Computed values

compound  symmetry  case  measured  method  remark  ω_max(Γ) [cm-1]
magnesium oxide (MgO)  -  pressurized to 1.5 GPa  MgO (rocksalt, Fm-3m) at ambient pressure: highest zone-centre phonon = 396 cm⁻¹ (single crystal, 300 K, infrared spectroscopic ellipsometry)  PBEsol  without LO-TO splitting  395
molybdenum phosphide (MoP)  I4_1md  -  MoP (P-6m2): highest zone-centre phonon = 409 cm⁻¹ (single crystal, Raman at room temperature)  PET-OMAD-S (machine-learned potential)  without LO-TO splitting  409
LaAgSb2  P4/nmm  -  highest zone-centre phonon = 151 cm⁻¹ (single crystal, 295 K, Raman)  PBEsol  without LO-TO splitting  160
AgCd  Pm-3m  at 3 GPa  -  PET-OMAD-S (machine-learned potential)  without LO-TO splitting  149
Ta3Ru2Al  P4/mmm  -  -  PBEsol  without LO-TO splitting  290
hcp Y  P6_3/mmc  (0001)-plane biaxial strain: +1%  -  MEAM (force field)  without LO-TO splitting  137
Mo-Ru-Cu compound Mo2RuCu  P4mm  -  -  PBEsol  without LO-TO splitting  232
cubic Cs2AgSbCl6  -  -  highest zone-centre phonon = 288 cm⁻¹ (powder, Raman)  PBEsol  without LO-TO splitting  269
ordered AlP0.5As0.5  R3m  -  -  PET-OMAD-S (machine-learned potential)  without LO-TO splitting  412
ordered Hg0.5Zn0.5Te  P3m1  -  -  PBEsol  without LO-TO splitting  172
NiSi2  Fm-3m  -  -  PBE  without LO-TO splitting  316
Ti-W-Mo-Al compound TiWMoAl  F-43m  -  -  r2SCAN  without LO-TO splitting  341
CsCl-type RuAl  -  applied [110]–[001] shear of +1.5%  -  PBEsol  without LO-TO splitting  332
W-Ru-Al compound W2RuAl5  P4/mmm  -  -  PET-MAD-S 1.6 (machine-learned potential)  without LO-TO splitting  378
ZrWSi  P3m1  -  -  PBEsol  without LO-TO splitting  427
fluorite-type CoSi2  Fm-3m  under uniaxial strain of +2% in the [110] direction, other dimensions fixed  -  GFN1-xTB (tight binding)  without LO-TO splitting  323